C5H5Br2N (Pca21): theory against experiment

### Volume
| source | value | notes |
|---|---|---|
| vdW-DF3-opt2 | 12.84 Å³/atom | calculated |
| r²SCAN+D3(BJ) | 13.05 Å³/atom | calculated |
| HSE06+D3(BJ) | 13.06 Å³/atom | calculated |
| optB86b-vdW | 12.93 Å³/atom | calculated |
| r²SCAN+rVV10 | 12.91 Å³/atom | calculated |
| rVV10 | 13.03 Å³/atom | calculated |
| measured | 13.59 Å³/atom | 293 K, diffraction |